Task: estimate the r²SCAN+rVV10 result for the rubidium antimonide RbSb2 (#12).
Answer: enthalpy of formation -0.40 eV atom⁻¹

Q: What does r²SCAN give for the scandium indium oxide Sc2In4O9 (#165)?
A: The enthalpy of formation is -2.49 eV atom⁻¹.

Q: What does r²SCAN+rVV10 give for alpha-palladium(II) chloride?
A: The enthalpy of formation is -0.68 eV atom⁻¹.
Experiment gives it a formation enthalpy of -163 kJ/mol (orthorhombic).

Task: estimate the r²SCAN result for Hg2Nb2O6Se (#5).
Answer: enthalpy of formation -1.94 eV atom⁻¹

Q: What does r²SCAN give for sodium aluminum molybdate (#15)?
A: The enthalpy of formation is -2.40 eV atom⁻¹.

Q: What does HSE06 give for the barium tin oxide Ba3SnO (#74)?
A: The enthalpy of formation is -1.50 eV atom⁻¹.

Task: estimate the r²SCAN result for the Mo-Re-Rh compound MoReRh2 (#123).
Answer: enthalpy of formation -0.14 eV atom⁻¹

Task: estimate the r²SCAN+D3 result for titanyl sulfate (#63).
Answer: enthalpy of formation -2.23 eV atom⁻¹
In experiments on TiO(SO4) (phase not stated), the formation enthalpy is -1637 kJ/mol (298 K).

Q: What does r²SCAN give for the lanthanum actinium aluminum oxide LaAcAl2O6 (#225)?
A: The enthalpy of formation is -3.60 eV atom⁻¹.

Q: What does r²SCAN give for the Li-V-Os compound LiV3Os4 (#229)?
A: The enthalpy of formation is -0.23 eV atom⁻¹.

Q: What does PBEsol give for CsAg2PS4 (#5)?
A: The enthalpy of formation is -0.49 eV atom⁻¹.

Q: What does r²SCAN+rVV10 give for the potassium yttrium cadmium telluride KYCdTe3 (#63)?
A: The enthalpy of formation is -1.26 eV atom⁻¹.

Task: estimate the r²SCAN result for the Li-Tm-Sn compound LiTmSn2 (#123).
Answer: enthalpy of formation -0.47 eV atom⁻¹

Q: What does r²SCAN give for Ba4Sb6Te9S4 (#12)?
A: The enthalpy of formation is -0.86 eV atom⁻¹.

Task: estimate the r²SCAN+rVV10 result for GeOsSe (#14).
Answer: enthalpy of formation -0.16 eV atom⁻¹

Q: What does r²SCAN give for PrRhAs (I41md)?
A: The enthalpy of formation is -1.23 eV atom⁻¹.

Q: What does r²SCAN give for CuIn3P2S2 (#115)?
A: The enthalpy of formation is -0.50 eV atom⁻¹.

Task: estimate the r²SCAN result for Li2ZrN2 (P-3m1).
Answer: enthalpy of formation -1.31 eV atom⁻¹

Q: What does r²SCAN+rVV10 give for rock-salt NaBr (Fm-3m)?
A: The enthalpy of formation is -1.80 eV atom⁻¹.
As measured, NaBr (Fm-3m) has a formation enthalpy of -361 kJ/mol (compiled standard enthalpy).

Task: estimate the r²SCAN result for Rb2Mg(CO3)2 (#166).
Answer: enthalpy of formation -2.02 eV atom⁻¹

Q: What does r²SCAN give for the palladium silver hydride Pd2AgH2 (#164)?
A: The enthalpy of formation is -0.08 eV atom⁻¹.

Q: What does HSE06+D3 give for the gallium aluminum telluride GaAlTe4 (#8)?
A: The enthalpy of formation is -0.30 eV atom⁻¹.

Task: estimate the HSE06 result for the lithium bismuth niobium oxide LiBiNb2O7 (#39).
Answer: enthalpy of formation -2.35 eV atom⁻¹

Task: estimate the r²SCAN result for Bi2Si3O6(BO3)2 (I213).
Answer: enthalpy of formation -2.41 eV atom⁻¹